Simulation summary

| Crystal | Symmetry | Case | observed | Method | Remark | Result |
|---|---|---|---|---|---|---|
| ordered In$_{0.75}$Ga$_{0.25}$Se$_{0.75}$S$_{0.25}$ | P3m1, no. 156 | - | - | rVV10 | without LO-TO splitting | highest-frequency Γ mode without LO–TO splitting 257 cm⁻¹ |
| Mo2PtNi | Pmmm | - | - | DFT-PBEsol | - | density ρ 13.32 g/cm3; mean nearest-neighbor separation 2.565 Å; unit cell dimension a 2.658 Å; lattice constant b 3.956 Å; c lattice constant 5.285 Å; mean distance between the molybdenum site and the 12 closest atoms 2.701 Å |
| Na$_{5}$AuSb$_{2}$ | R$\bar{3}$m, no. 166 | - | - | DFT-PBE | - | directional harmonic mean hole mass ⟨1/m$_{h}$*⟩⁻¹ 0.378 m0 |
| Ti4CN3 | C2/m | +2.25% biaxial strain in the (001) plane | - | GFN1-xTB (tight binding) | - | E$_{strain}$ 12.28 meV/atom; average in-plane stress (tensile positive) 8.396 GPa |
| Co$_{6}$Pd | C2/m, no. 12 | - | - | DFT-PBEsol | - | magnetic moment per atom 1.5 μ_B/atom |
| RuWCN | Pmm2 | on the lattice of TaWCN | - | DFT-PBE | - | density of states N(E) averaged over approximately E$_{F}$ ± 0.2 eV 0.844 states/eV per atom; average Fermi velocity 2.863 10⁵ m/s |
| MnFePt$_{6}$ | P4/mmm, no. 123 | +1.5% biaxial strain in the (100) plane | - | DFT-PBEsol | - | atomic volume 15 A^3/atom |
| TaGaP | P$\bar{6}$2m, no. 189 | +0.5% uniaxial strain along [0001] | - | DFT-PBEsol | - | atomic volume 15 A^3/atom |
| LiNbO$_{3}$ | C2/m, no. 12 | +1.6% uniaxial strain along [010], other dimensions held | unstrained LiNbO3 (R3c): optical gap 3.83 eV (optical absorption) | HSE06@PBE | - | calculated VBM–CBM gap 5.6 eV |
| TiWO$_{5}$ | Pm, no. 6 | - | - | DFT-PBEsol | - | density of states N(E) averaged over approximately E$_{F}$ ± 0.2 eV 0.088 states/eV per atom |
| wurtzite Si$_{0.5}$Ge$_{0.5}$ | P6$_{3}$mc, no. 186 | -3.6% uniaxial strain along [0001], other dimensions held | Si0.5Ge0.5 (diamond-type random alloy, Fd-3m): highest zone-centre phonon 490 cm⁻¹ (film, 300 K, Raman scattering) | Tersoff (force field) | without LO-TO splitting | highest-frequency Γ mode without LO–TO splitting 477 cm⁻¹ |
| Au$_{2}$PbP$_{2}$ | Cmcm, no. 63 | -1.5% biaxial strain in the (010) plane | - | DFT (r2SCAN) | - | density of states N(E) averaged over approximately E$_{F}$ ± 0.2 eV 0.317 states/eV per atom |
| Ge$_{3}$C | P$\bar{4}$m2, no. 115 | - | - | GFN1-xTB (tight binding) | - | lowest zone-center optical phonon frequency (negative if imaginary) 78.95 cm⁻¹ |
| CaF$_{2}$ | P4$_{2}$/mnm, no. 136 | +1.2% biaxial strain in the (001) plane | - | PW91 | - | E$_{strain}$ 1.603 meV/atom; average in-plane stress (tensile positive) 1.325 GPa |
| willemite-II Si3N4 | I-43d | at 20 GPa | Si3N4 (cubic spinel, Fd-3m) at ambient pressure: band gap 4.8 eV (powder, soft X-ray absorption and emission spectroscopy) | hybrid DFT (HSE06) | - | calculated lowest direct band-gap energy E$_{dir}$ 5.897 eV |
| zinc-blende BP | F$\bar{4}$3m, no. 216 | - | shear modulus 157 GPa (polycrystal, derived from nanoindentation modulus and X-ray bulk modulus), Young's modulus 362 GPa (polycrystal, nanoindentation), C11 315 GPa (zincblende), C12 100 GPa (293 K), C44 160 GPa (zincblende, 298 K, Brillouin scattering) | WC | - | Hill-averaged shear modulus G$_{H}$ 163.5 GPa; E$_{VRH}$ 371.4 GPa; C$_{11}$ 347.3 GPa; C$_{12}$ 81.24 GPa; C$_{44}$ 187.7 GPa |